C10H7BrN2O2 (P-1): calculated and measured properties

### Volume
| source | value | notes |
|---|---|---|
| measured | 11.11 Å³/atom | 153 K, diffraction |
| r2SCAN+rVV10 | 10.59 Å³/atom | calculated |